Computed values

DFT (r2SCAN) run on BaIr2SiP [I4mm] finished: atomic volume = 20.6 Å³/atom
r²SCAN+rVV10 run on Ba(OH)2 [Cm] finished: atomic volume = 13.4 Å³/atom; vs observed: Ba(OH)2 (P21/c): volume = 12.54 Å³/atom (295 K, diffraction)
DFT (r2SCAN) run on CaOs2B2 [Fddd] finished: atomic volume = 14.7 Å³/atom
DFT (r2SCAN) run on PbLu3V4O16 [Amm2] finished: atomic volume = 13.1 Å³/atom
r²SCAN+rVV10 run on Rh7Si6Te8 [P2_1/c] finished: atomic volume = 19.5 Å³/atom
r²SCAN+D4 run on BiZnO2Cl [P4mm] finished: atomic volume = 17.7 Å³/atom
r²SCAN+rVV10 run on As4TeSe5 [P2_1] finished: atomic volume = 26.9 Å³/atom
r²SCAN+rVV10 run on Ti2TaNb [Immm] finished: atomic volume = 17.6 Å³/atom
DFT (r2SCAN) run on K2Cu9S6 [P1] finished: atomic volume = 17.1 Å³/atom
DFT (r2SCAN) run on CsBa2PtAg5 [P-6m2] finished: atomic volume = 30.8 Å³/atom
r²SCAN+rVV10 run on BaZrO3 [R-3] finished: atomic volume = 16.2 Å³/atom; vs observed: BaZrO3 (Pm-3m): volume = 14.73 Å³/atom (diffraction)
r²SCAN+rVV10 run on K2La6Te7 [Fm-3m] finished: atomic volume = 36.4 Å³/atom
DFT (r2SCAN) run on beta-K2SO4-type Rb2MoO4 finished: atomic volume = 20.4 Å³/atom; vs observed: Rb2MoO4 (C2/m): volume = 20.24 Å³/atom (diffraction)
HSE06+D3 run on CuOCl [Pmmn] finished: atomic volume = 14.9 Å³/atom
DFT (r2SCAN) run on Sc2Ir3Si5 [C2/c] finished: atomic volume = 15.6 Å³/atom
r²SCAN+rVV10 run on ZnMo2S7 [P-421m] finished: atomic volume = 27.9 Å³/atom
rev-vdW-DF2 run on Te2I [C2/m] finished: atomic volume = 36.8 Å³/atom; vs observed: Te2I (Pnma): volume = 35.98 Å³/atom (diffraction)
DFT (r2SCAN) run on Rh3Zn2Ge [Cmmm] finished: atomic volume = 13.4 Å³/atom
DFT (r2SCAN) run on Pb2ZnF6 [P4_2/ncm] finished: atomic volume = 14.1 Å³/atom
DFT (r2SCAN) run on K7LiSc8Cl16F16 [Fmm2] finished: atomic volume = 22.0 Å³/atom
DFT (r2SCAN) run on LaRhGe2 [Cmcm] finished: atomic volume = 20.7 Å³/atom
DFT (r2SCAN) run on ZrO2 [P42/nmc] finished: atomic volume = 11.3 Å³/atom; vs observed: volume = 11.13 Å³/atom (diffraction)
DFT (r2SCAN) run on AcOsSi [P4/nmm] finished: atomic volume = 23.6 Å³/atom
DFT (r2SCAN) run on Co2BeSi [Fm-3m] finished: atomic volume = 9.4 Å³/atom
DFT (PBEsol) run on CaCu2Be3 [P6/mmm] finished: atomic volume = 12.7 Å³/atom
DFT (r2SCAN) run on Ni2SbAs2P [Pm] finished: atomic volume = 16.8 Å³/atom
r²SCAN+rVV10 run on TlCuHfS3 [Cmcm] finished: atomic volume = 20.9 Å³/atom
r²SCAN+rVV10 run on PtInCl7 [C222] finished: atomic volume = 28.7 Å³/atom
DFT (r2SCAN) run on CaThSc2Si2 [P2_1/m] finished: atomic volume = 24.0 Å³/atom
DFT (r2SCAN) run on MoPt2-type WPt2 finished: atomic volume = 15.2 Å³/atom
DFT (r2SCAN) run on maricite-type AgMgVO4 finished: atomic volume = 12.0 Å³/atom
DFT (r2SCAN) run on DyPdAuSi2 [I-4m2] finished: atomic volume = 17.5 Å³/atom